Calculated properties

| crystal | space group | case | method | computed electronic band gap [eV] | measured |
|---|---|---|---|---|---|
| cuprite (Cu2O) | - | +3% strain along [111], no Poisson relaxation | GW (G₀W₀@LDA) | 1.30 | unstrained Cu2O (Pn-3m): band gap = 2.2 eV (direct) |
| trigonal ordered Cd0.25Zn0.75S | No. 156 | +2.4% uniaxial deformation along [0001] | PBEsol0 | 3.02 | Cd0.25Zn0.75S (alloy, P63mc): band gap = 3.2 eV (film, optical absorption) |
| BiSbS3 | - | freestanding sheet | DFT-PBE | 0.67 | - |
| scheelite-type NaO4I | I41/a | - | HSE06@PBE | 3.93 | - |
| Ge4P2BrCl | - | freestanding sheet | DFT-PBEsol | 1.15 | - |
| ilmenite NaBiO3 | - | - | HSE06@PBE | 2.59 | band gap = 2.6 eV |
| h-BN | - | - | DFT (LDA) | 3.41 | band gap = 6.1 eV (h-BN) |
| monoclinic GeSi2N4 | No. 11 | -1.2% (001) biaxial strain | DFT-PBEsol | 3.65 | - |
| monoclinic indium gallium aluminum nitride In2GaAlN4 | No. 6 | -1% uniaxial deformation along [010] | HSE06@PBE | 1.70 | - |
| CuAu-ordered AgInSe2 | No. 115 | +3% (110) biaxial strain | DFT-PBEsol | 0.00 | unstrained AgInSe2 (chalcopyrite, I-42d): band gap = 1.24 eV |
| rock salt SrO | No. 225 | - | B3LYP | 5.31 | band gap = 5.8 eV |
| trigonal calcium zinc oxide CaZnO2 | No. 156 | +2% (0001) biaxial strain | PBE0@PBE | 4.54 | - |
| orthorhombic Cs2SnBr2I4 | No. 44 | -0.8% uniaxial deformation along [001] | HSE06@PBE | 1.25 | Cs2SnBr2I4 (alloy, Fm-3m): band gap = 1.4 eV (film, from diffuse reflectance spectra) |
| orthorhombic sodium magnesium fluoride NaMgF3 | No. 62 | +2.25% biaxial strain in (001), no Poisson relaxation | PBEsol0 | 9.68 | - |
| rock salt BaTe | No. 225 | - | GW (G₀W₀@PBE) | 2.65 | - |
| W2MoReS8 | P-6m2 | +4.5% shear strain between [1-100] and [11-20] | r2SCAN+D3(BJ) | 0.00 | - |
| Na2TaNbO6 | R3 | +1% biaxial strain in the (0001) plane | DFT-PBE | 2.56 | - |
| tetragonal rubidium lead cadmium chloride Rb2PbCdCl6 | No. 123 | P = 1.5 GPa | HSE06@PBE | 1.62 | - |
| cubic potassium palladium silver fluoride K2PdAgF6 | No. 225 | - | r2SCAN+SOC | 0.00 | - |
| monoclinic W2NbGeSi5 | No. 8 | - | DFT-PBE | 0.00 | - |
| tetragonal rubidium gallium fluoride RbGaF4 | No. 119 | - | DFT (LDA) | 5.40 | - |
| Zr2MoN3 | Immm | at 12 GPa | SCAN | 0.00 | - |
| rhombohedral KNbO3 | R3m | at 6 GPa | DFT-PBEsol | 1.92 | - |
| rhombohedral indium fluoride InF3 | No. 167 | - | PBE+D3(BJ) | 4.15 | band gap = 8.2 eV |